First-principles data

Within PBEsol, Te2MoO9 [P-3m1] is found to have an average volume per atom of 13.5 Å^3/atom.
Within rev-vdW-DF2, monoclinic WMo$_{3}$S$_{3}$Te$_{5}$ [Pm] (under biaxial strain of -0.8% in the (001) plane) is found to have an average volume per atom of 22.7 Å^3/atom.
Within r2SCAN, L10 NiCu (under biaxial strain of -0.8% in the (001) plane) (remark: without LO-TO splitting) is found to have a highest Γ-point phonon frequency of 288 cm-1.
Within PBE, monoclinic LiLa$_{2}$RuO$_{6}$ [P2$_{1}$/c] (uniaxial [010] strain of +1.5%, laterally clamped) (remark: not the ground state) is found to have a total magnetic moment per atom of 0.30 μB per atom.
Ni3In2S2 [R-3m] (-1.5% uniaxial strain along [0001]) was studied in PBE, where its theoretical VBM–CBM gap equals 0.00 eV.
Within r2SCAN, Cu2Cr2V2O11 [C2/m] is found to have a total magnetic moment per atom of 0.12 μB per atom.
Within rev-vdW-DF2, trigonal InGaSe$_{2}$ [P3m1] (uniaxial strain ∥ [11-20]: -1.5%) is found to have an average strain perpendicular to the loading direction of 0.371 %.
Within LAK, orthorhombic Pb$_{2}$BiTaO$_{6}$ [Pmm2] (remark: doubtful: it includes the strain energy of another functional's geometry) is found to have an E$_{f}$ of -2.00 eV per atom.
Within PBEsol, tetragonal Ba$_{2}$TiSnO$_{6}$ [P4/mmm] is found to have an E$_{f}$ of -2.74 eV per atom.
In experiments on unstrained SiO2 (P42/mnm), the optical gap is 8.75 eV (single crystal, 290 K, optical absorption threshold). Within PBE0@PBE, orthorhombic tridymite (silicon dioxide) [C222$_{1}$] (uniaxial strain ∥ [100]: +1%) is found to have a theoretical lowest direct band-gap energy E$_{dir}$ of 8.099 eV.
Within PET-OMAD-S (machine-learned potential), cubic Ba$_{2}$YBiO$_{6}$ [Fm-3m] (with the lattice vectors of Ba$_{2}$YNbO$_{6}$) (remark: without LO-TO splitting) is found to have a highest Γ-point phonon frequency of 756 cm-1.
When unstrained Se (P3121) is measured, the volume is 26.10 Å³/atom (diffraction). trigonal selenium [P3$_{1}$21] (under biaxial strain of +2% in the (0001) plane) was studied in LDA, where its average volume per atom equals 23.5 Å^3/atom.
Within vdW-DF-cx, orthorhombic VNbO$_{4}$ [Cmmm] (+3% equibiaxial strain in (010), other strain components zero) is found to have a DOS near E$_{F}$ (about ±0.2 eV) of 0.597 states/eV per atom, a degree of spin polarisation around E$_{F}$ of 85.89 % and a largest atomic spin magnetic moment of 1.597 μ_B.
orthorhombic In$_{2}$AlGaP$_{3}$As [Pmm2] (P = 3 GPa) was studied in r2SCAN (remark: without LO-TO splitting), where its highest Γ-point phonon frequency equals 418 cm-1.
In experiments on unstrained PtSi (phase not stated), the band gap is 0 eV (metallic, no gap). Within PBE, PtSi [P213] (on the lattice of CoSi) is found to have a theoretical VBM–CBM gap of 0.00 eV.
monoclinic CdZnSe$_{2}$ [Cm] (under biaxial strain of -2.4% in the (001) plane) was studied in PET-OMat-S (machine-learned potential), where its E$_{strain}$ equals 7.143 meV/atom and its average in-plane normal stress (+ tensile, − compressive) equals -1.823 GPa.
tetragonal Pb$_{3}$ZrSn$_{2}$O$_{9}$ [P4/mmm] was studied in r2SCAN, where its E$_{f}$ equals -1.96 eV per atom.
B32 LiGa was studied in optB86b-vdW, where its DOS near E$_{F}$ (about ±0.2 eV) equals 0.175 states/eV per atom and its ⟨v$_{F}$⟩ equals 5.358 10⁵ m/s.
tetragonal RuCuAl$_{2}$ [P4/mmm] (under biaxial strain of -2% in the (100) plane) was studied in PBEsol (remark: without LO-TO splitting), where its highest Γ-point phonon frequency equals 444 cm-1.
Within r2SCAN, tetragonal HfNbC$_{2}$ [P4/mmm] is found to have a DOS near E$_{F}$ (about ±0.2 eV) of 0.284 states/eV per atom and a ⟨v$_{F}$⟩ of 7.458 10⁵ m/s.
Measurements on unstrained NiPS3 (C2/m) find a band gap of 1.6 eV. monoclinic nickel thiophosphate [C2/m] ([100], [010] shear strain component = +4.5%) was studied in LDA, where its theoretical VBM–CBM gap equals 0.21 eV.
tetragonal La$_{3}$TiAl$_{2}$O$_{9}$ [P4/mmm] (under biaxial strain of +1% in the (001) plane) was studied in PBE, where its total magnetic moment per atom equals 0.04 μB per atom.
Within PBE, tetragonal LaRu$_{2}$Ge$_{2}$ [I4/mmm] (with the lattice vectors of LaMn$_{2}$Ge$_{2}$) is found to have a DOS near E$_{F}$ (about ±0.2 eV) of 0.708 states/eV per atom.
orthorhombic Nb$_{2}$WMoSe$_{8}$ [Pmm2] was studied in r²SCAN+D3(BJ), where its first-shell Se bond distance (max.) equals 2.604 Å.
As measured, ZnSe (F-43m) has a band gap of 2.7 eV (p-type). 6H-zinc(II) selenide was studied in PBE+D3(BJ), where its theoretical lowest direct band-gap energy E$_{dir}$ equals 1.122 eV.
Within PET-OMAD-S (machine-learned potential), hexagonal K$_{10}$N$_{3}$Cl [P-6m2] is found to have an E$_{f}$ of 0.16 eV per atom.
hexagonal Ti$_{6}$AlSiC$_{4}$ [P-6m2] (under biaxial strain of +3% in the (0001) plane) was studied in r2SCAN, where its average volume per atom equals 12.9 Å^3/atom.
Within PBE+D3(BJ), trigonal SrCdAlSi$_{2}$ [P3m1] (remark: doubtful: it includes the strain energy of another functional's geometry) is found to have an E$_{f}$ of -0.12 eV per atom.
Within r2SCAN, rhombohedral AlIn$_{3}$AsSb$_{3}$ [R3m] is found to have a G$_{H}$ of 26.03 GPa, an E$_{VRH}$ of 66.47 GPa, a C$_{11}$ of 89.69 GPa, a C$_{12}$ of 33.20 GPa and a C$_{13}$ of 26.50 GPa.
Within PBE, a 2D form of lead monoxide (+1.2% in-plane uniaxial strain perpendicular to the shortest lattice vector) is found to have an orientationally averaged effective hole mass (harmonic average) of 2.123 m0, an E$_{strain}$ of 0.061 meV/atom and a uniaxial stress (tension positive) of 0.168 N/m.
Within PBEsol, monoclinic Pb$_{5}$Se$_{2}$Te$_{3}$ [C2/m] (remark: doubtful) is found to have an orientationally averaged effective hole mass (harmonic average) of 0.104 m0.
orthorhombic NiAuSn$_{8}$ [C222] was studied in PBE, where its average volume per atom equals 25.3 Å^3/atom.